First-principles data

## TaW₃ in Fm3̄m, #225
r2SCAN results
intermediate-to-maximum principal plasma frequency ratio: 1
flat-surface absorptance averaged over the solar spectrum: 37 %
visible light transmittance of a film 10 nm thick: 22 %
quasi-static Q_LSPR (−ε1/ε2) at 633 nm: 0.22
633 nm reflectivity: 59 %
difference in %R between polarizations (λ = 633 nm): 0 points

## MgScAlO4 in P21/m
r2SCAN+rVV10 results
remark: with a line 73% as strong at 814 cm⁻¹
position of the strongest Raman peak between 700 and 1400 cm⁻¹: 749 1/cm

## PbCl2-type barium bromide chloride in Pnma, #62
a thermal average over PBEsol's bands (fitted to HSE06's) results
m*_cond (electrons, HSE06 bands): 0.824 m_0

## full-Heusler Ni₂ZrIn, gap: HSE06, wavelength: 365, period: 100, width: 30, height: 200
Meep, on r2SCAN results
wire-grid polarisation extinction ratio for 365 nm light: 48.3 dB
optical transmission through the wire-grid polarizer (WGP) at 365 nm: 56 %

## Li₂Ni₂C in P4/mmm, #123
r2SCAN results
incompressibility: 108 GPa

## LaS₂ (lanthanum disulfide) in Pnma, #62
r2SCAN results
V/N: 23.3 A^3/atom
lab value: volume 22.93 Å³/atom (diffraction)

## ZnIn₂SnP₄ in I4̄2m, #121
r2SCAN+rVV10 with independent particles and HSE06's gap results
polarization-dependent absorption edge shift: 0.04 eV
high-frequency dielectric constant ε∞ in the independent-particle approximation: 9.52
optical absorption coefficient α at 589 nm: 4.79 per μm

## C40 vanadium disilicide in P6₄22, #181
r2SCAN+rVV10 results
density ρ: 4.77 g/cc
E_hull (compound itself excluded from the hull): -133 meV atom⁻¹
cohesive energy (E_coh): 5.35 eV per atom
electronic density of states at the Fermi level N(EF): 0.53 per eV per atom
lab value: density 4.71 g/cm³ (C40, calculated from X-ray cell)